crystal	symmetry	case	lab value	method	remark	computed energy band gap [eV]
Ba2ZrTiO6	P4/mmm	-	Ba2ZrTiO6 (alloy, Pm-3m): band gap = 3.3 eV (diffuse reflectance)	HSE03	-	3.37
GaS	R3m	on the lattice of GaSe	GaS (3-layer polytype, R3m): band gap = 2.53 eV (nanostructure, optical)	HSE06@PBE	-	1.55
Ge3C	P3m1	-1.6% uniaxial strain along [11-20]	-	LDA	-	0.00
Cu2AlGaO4	P-3m1	-	CuAl0.5Ga0.5O2 (alloy, R-3m): band gap = 2.84 eV (optical absorption)	HSE	-	2.88
cubic BP	-	-1% uniaxial strain along [110]	unstrained BP (F-43m): band gap = 2.2 eV (powder, optical spectroscopy)	PBE+D3	doubtful	1.11
AlTaO4	I-4m2	-	-	GGA-PBEsol	-	2.28
GeSi7	Pmm2	at 1 GPa	-	HSE06@PBE	-	1.05
CsMnCl3	R3m	-	-	PW91	-	1.72